Compound & Space group & Case & Functional & Computed widest gap in the density of states around EF [eV] & Computed HOMO-LUMO gap [eV] & experiment \\
\hline
indium aluminum phosphide (InAlP2) & Aem2 & substitutional Cd on the In site (site 1 of 2), substitution level 1/8 & r2SCAN+rVV10+SOC & 1.673 & 0.000 & Al0.5In0.5P (alloy, F-43m): smallest direct gap 2.69 eV (film, 5 K) \\